compound, symmetry, method, result, lab value
Mn2InSbO6, "R3, rhombohedral", r2SCAN+U, maximum local magnetic moment 4.19 Bohr magnetons; J_s 0.00 T; energy by which FM order is favored over the best competing order -17.9 meV per magnetic atom, "Mn2InSbO6 (alloy, R3): ordered moment 3.2 μB (for Mn, 2 K, neutron powder diffraction)"
YFeNi4, "P-6m2, hexagonal", r²SCAN, net magnetization 0.7 μ_B/atom, "YFeNi4 (alloy, P6/mmm): saturation moment per atom 0.6667 μB (4 K, magnetometry up to 21 kOe)"
Li6BBiN2, "P1, triclinic", r²SCAN, average volume per atom 14 Å³ per atom, -
RbSmCdTe3, Cmcm, GGA-PBE, theoretical density 5.30 g/cm³; energy relative to the most stable decomposition products 4 meV atom⁻¹, -
Rb2NaBiF6, Fm-3m, r2SCAN+rVV10, formation energy per atom -2.9 eV atom⁻¹, -
LiNi2FeO4, "P2/m, monoclinic", HSE, maximum local magnetic moment 3.97 Bohr magnetons; J_s 0.00 T; energy by which FM order is favored over the best competing order -82 meV per magnetic atom, -
CsNaH2, "P4/nmm, tetragonal", an optimally tuned hybrid with spin-orbit coupling, calculated band gap 5.3 eV, -
KLiPt, "P63/mmc, hexagonal", HSE, "calculated smallest direct band-gap energy E_g,dir 1.08 eV", -
BaIr4B4, "P42/n, tetragonal", GGA-PBEsol, net magnetization 0.0 μ_B/atom, -
TiVF7, Imma, r2SCAN+U, theoretical density 2.92 g/cm³, -
galena (PbS), -, r²SCAN, theoretical density 7.45 g/cm³; energy relative to the most stable decomposition products -367 meV atom⁻¹; atomization energy per atom 3.55 eV atom⁻¹, "density 7.61 g/cm³ (298 K), cohesive energy 137 kcal/mol"
NaNi3B2, "P6222, hexagonal", r²SCAN, average volume per atom 10 Å³ per atom, -
YNiSi, "Pnma, orthorhombic", r²SCAN, bulk modulus B_0 116 GPa, -
LaPdPb, "P-62m, hexagonal", GGA-PBE, average volume per atom 25 Å³ per atom, -
TlBiTe2, R-3m, HSE, calculated band gap 0.7 eV, -
LiCoPO4, "I-42d, tetragonal", r2SCAN+U, net magnetization 0.0 μ_B/atom, "LiCoPO4 (olivine, orthorhombic, Pnma): saturation moment per atom 0.5143 μB (along b, pulsed-field magnetization)"
Li2IrCuZn2, "P3m1, trigonal", r²SCAN, net magnetization 0.0 μ_B/atom, -
Os2CoGe, I4/mcm, r²SCAN, net magnetization 0.0 μ_B/atom, -
Nb5Au7, "P3m1, trigonal", r²SCAN, energy relative to the most stable decomposition products 46 meV atom⁻¹, -
Na2CoO3, C2/m, r²SCAN, maximum local magnetic moment 0.78 Bohr magnetons; J_s 0.00 T; energy by which FM order is favored over the best competing order -3 meV per magnetic atom, -
MgRhB, "P-62m, hexagonal", GGA-PBE, theoretical density 6.30 g/cm³; energy relative to the most stable decomposition products 113 meV atom⁻¹; atomization energy per atom 4.82 eV atom⁻¹; DOS(E_F) 0.32 per eV per atom, -
CaTm2O4, "Fd-3m, cubic", r2SCAN+rVV10, average volume per atom 15 Å³ per atom, -
PbLaO2Cl, Cmcm, DD-r2SCANH with spin-orbit coupling, "DD-r²SCANH direct–fundamental gap difference E_g,dir − E_g 0.50 eV", -
GdCo5, P6/mmm, r²SCAN, net magnetization 0.1 μ_B/atom, "saturation moment per atom 0.2 μB (hexagonal, 0 K)"
Ge3O4F4, "P21, monoclinic", r2SCAN+rVV10, formation energy per atom -2.2 eV atom⁻¹, -
BaMg2Sb2, "P-3m1, trigonal", HSE, "calculated smallest direct band-gap energy E_g,dir 2.15 eV", -
Pb2TiReO6, C2/m, r²SCAN, average volume per atom 12 Å³ per atom, -
MnFe4SiB2, "I4/mcm, tetragonal", r²SCAN, net magnetization 1.4 μ_B/atom, "MnFe4SiB2 (alloy, tetragonal Cr5B3 type, I4/mcm): saturation moment per atom 1.065 μB (5 K, SQUID magnetometry)"
BaPbHgF6, P3m1, DD-r2SCANH with spin-orbit coupling, "DD-r²SCANH direct–fundamental gap difference E_g,dir − E_g 1.29 eV", -
Li4NF, "I41/a, tetragonal", "PBEsol, at 300 K with vibrations", PBEsol volume at 300 K including vibrational effects 9.86 Å³ per atom, -
Ce3Te, "Pm-3m, cubic", GGA-PBE, formation energy per atom -0.6 eV atom⁻¹, -
NaH2PO4, "Fdd2, orthorhombic", DD-r2SCANH, calculated band gap 10.3 eV, -